crystal & space group & system & theory & remark & result & measured \\
\hline
ordered GaAs₀.₅Sb₀.₅ & P3m1, no. 156 & +2% biaxial strain in the (0001) plane & PBE & - & volume per atom 27.8 Å^3/atom & - \\
ordered Sn₀.₂₅Ge₀.₅Si₀.₂₅O₂ & Pmmm, no. 47 & - & rigid-ion Morse (force field) & - & Γ-point frequency of the computational cell's topmost phonon branch 999.7 1/cm; total energy with respect to the Imm2-ordered phase 1.928 meV atom⁻¹ & - \\
CdFHgP & P6̄m2, no. 187 & - & PBE+D3(BJ) & - & average DOS within approximately ±0.2 eV of the Fermi level 0.142 states/eV per atom & - \\
GeHfNiSi & Pmn2₁, no. 31 & - & PBEsol & - & volume per atom 14.7 Å^3/atom & - \\
Sc2GaAlO6 & P-6m2 & -2.4% biaxial strain in the (11-20) plane & SevenNet-0 (machine-learned potential) & - & volume per atom 10.7 Å^3/atom & - \\
rocksalt zirconium carbide & - & +0.8% biaxial strain in the (110) plane & PET-MAD-S 1.6 (machine-learned potential) & - & volume per atom 13.3 Å^3/atom & unstrained ZrC (Fm-3m): volume 12.98 Å³/atom (298 K, diffraction) \\
PbZnS2 & P3m1 & - & rev-vdW-DF2 & - & volume per atom 23.3 Å^3/atom & - \\
O₅TeZr & Amm2, no. 38 & - & PBEsol & - & volume per atom 14.5 Å^3/atom & - \\
ordered Cd₀.₅Hg₀.₅S & P4̄m2, no. 115 & -2.25% biaxial strain in the (001) plane & PBE & without LO-TO splitting & maximum zone-center phonon frequency (no LO-TO splitting) 273 1/cm & - \\
Al₆MoO₁₂ & R3̄, no. 148 & +1.12% shear strain between [11-20] and [1-100] & PBEsol & - & E(ε) − E(0) 0.436 meV atom⁻¹; shear stress component 1.386 GPa & - \\
S & P3221 & -1.5% uniaxial strain along [1-100] & GW (G0W0@PBE) & - & theoretical direct band gap 3.169 eV & - \\
MnNiPdPt & Pmmm, no. 47 & on the lattice of MnCoPtNi & PBE & - & magnetization M 1.11 μ_B/atom & - \\
ordered Sn₀.₅Si₂Ge₁.₅C & Cm, no. 8 & +2% uniaxial strain along [001], other dimensions held & MS2 & - & average DOS within approximately ±0.2 eV of the Fermi level 0.032 states/eV per atom & - \\
IrNiSi₄ & R3̄m, no. 166 & at 2.5 GPa & PBE & - & volume per atom 14.5 Å^3/atom & - \\
hexagonal nickel selenide & - & at 3 GPa & PBEsol & - & average DOS within approximately ±0.2 eV of the Fermi level 0.596 states/eV per atom; ⟨vF⟩ 4.483 10⁵ m/s & - \\
h-BN & P63/mmc & -0.5% biaxial strain in the (0001) plane & GW (G0W0@PBE) & - & theoretical bandgap 4.95 eV & unstrained BN (hexagonal, P63/mmc): band gap 6.5 eV (approximate value) \\
ordered HfGe₀.₅Si₀.₅O₄ & I4̄m2, no. 119 & - & PBEsol & - & enthalpy of formation -2.91 eV/atom & - \\
Ba2Fe3AgO6 & Fmmm & - & r2SCAN & - & highest spin moment of any atom 3.570 μB & - \\
BrPTa & - & nanosheet & PBE & - & mean NN distance 2.552 Å; geometric thickness (center to center of the outermost atoms) 3.341 Å; cell length a 3.449 Å; mean distance between the phosphorus site and the 3 closest atoms 2.444 Å & - \\
MoGe2 & Pnma & +2% uniaxial strain along [001] & r2SCAN & - & average DOS within approximately ±0.4 eV of the Fermi level 0.132 states/eV per atom; E(ε) − E(0) 5.996 meV atom⁻¹; σ (uniaxial, tension positive) 6.163 GPa & - \\
Al₃As₆Ga₄P & I4̄m2, no. 119 & - & GFN1-xTB (tight binding) & without LO-TO splitting & maximum zone-center phonon frequency (no LO-TO splitting) 392 1/cm & - \\
Co₂Cu₂Ni₃ & Cm, no. 8 & - & PBEsol & - & enthalpy of formation 0.05 eV/atom & - \\
palladium silicide & P6₃/mmc, no. 194 & at 4.5 GPa & AM05 & - & volume per atom 13.5 Å^3/atom & Pd2Si (P-62m) at ambient pressure: volume 13.94 Å³/atom (diffraction) \\
K2SnGeBr6 & Pm & on the lattice of K2SnGeCl6 & HSE06@PBE & - & theoretical bandgap 3.14 eV & - \\
CoNiPd₂ & Cm, no. 8 & - & EAM (force field) & without LO-TO splitting & maximum zone-center phonon frequency (no LO-TO splitting) 256 1/cm & - \\
AlBNAs & R3m & at 2 GPa & PBEsol & - & average DOS within approximately ±0.2 eV of the Fermi level 0.150 states/eV per atom & - \\
AlB3N3P & Cm & +2% biaxial strain in the (001) plane & PBEsol & - & E(ε) − E(0) 8.664 meV atom⁻¹; average in-plane stress (tensile positive) 7.018 GPa & - \\
ordered Sn₀.₃Ge₀.₇ & R3m, no. 160 & - & LDA & - & average DOS within approximately ±0.2 eV of the Fermi level 0.126 states/eV per atom & - \\
Ga4TeSeS2 & P3m1 & -1.2% biaxial strain in the (0001) plane & PBE+D3(BJ) & - & lattice strain Δd/d0 of the (0001) planes 0.795 % & - \\
S₈Sn₂WZr & C2/m, no. 12 & - & MACE-MPA-0 (machine-learned potential) & - & volume per atom 23.3 Å^3/atom & - \\
ordered CuIn₀.₅Ga₀.₅O₂ & P3̄m1, no. 164 & - & r2SCAN & - & density 6.356 g/cc; mean NN distance 1.902 Å; cell length a 3.132 Å; lattice constant c 11.55 Å; mean distance between the gallium site and the 6 closest atoms 2.043 Å & - \\
HfZrC2 & P4/mmm & - & PBE & - & volume per atom 12.8 Å^3/atom & - \\